Calculated properties

At the GGA-PBEsol level, BiCu3S3 (P212121) (remark: it relaxed far from the starting structure; the highest polar mode's) shows a TO phonon frequency at Γ of 351 cm^-1. According to r2SCAN+rVV10, orthorhombic chrome carbide has a bulk modulus B$_0$ of 242 GPa. Measurements on it find a bulk modulus of 319 GPa (polycrystal, ultrasonic interferometry).